{"compound": "InScS₂", "space_group": "P3̄m1", "method": "PBEsol", "remark": "without LO-TO splitting", "highest Γ-point phonon frequency [cm-1]": 314}
{"compound": "CuRh₂Ge", "space_group": "Fm3̄m", "method": "SevenNet-0 (machine-learned potential)", "longitudinal sound speed in the polycrystalline material [km/s]": 4.684, "transverse elastic wave velocity in the polycrystal [km/s]": 1.470, "Debye temperature derived from elastic moduli [K]": 209.1}
{"compound": "W₂TiCr₂N₅", "space_group": "P6̄m2", "system": "ordered, space group P6̄m2, 0% unlike pairs", "method": "PET-OMat-S (machine-learned potential)", "formation enthalpy [eV per atom]": -0.66}
{"compound": "ScLiTe₂", "space_group": "P3̄m1", "method": "PBEsol", "computed bandgap [eV]": 0.33}
{"compound": "Cd8SeS3Te4", "space_group": "Pm", "system": "at 1 GPa", "method": "HSE06", "maximum distance from S to its first-shell neighbors [Å]": 2.624, "relative volume variation [%]": -2.040}
{"compound": "In3B2Sb5", "space_group": "C2/m", "method": "PET-MAD-S 1.6 (machine-learned potential)", "formation enthalpy [eV per atom]": 0.43}
{"compound": "PbGe₃O₈", "space_group": "C2/m", "system": "uniaxial [010] strain of +1.6%, laterally clamped", "method": "SCAN", "conduction-band effective mass [m_e]": 0.16}
{"compound": "BiHf", "space_group": "P2₁3", "method": "HSE12", "K_0 [GPa]": 107}
{"compound": "MoHfS₃Te", "space_group": "P3m1", "method": "PET-OMat-S (machine-learned potential)", "remark": "doubtful: it includes the strain energy of another functional's geometry", "formation enthalpy [eV per atom]": -0.78}
{"compound": "AlB2-type niobium diboride", "method": "LDA", "atomic volume [Å³ per atom]": 9.1}
{"compound": "Fe2O3", "space_group": "Ia-3", "method": "r2SCAN", "largest on-site spin moment [Bohr magnetons]": 4.118, "experiment": "ordered moment = 4.02 μB (for Fe, 10 K, neutron powder diffraction)"}
{"compound": "CrScO₄", "space_group": "I4₁/amd", "system": "opposite spins on successive (001) layers", "method": "PBEsol", "net magnetization [μB/atom]": 0.00}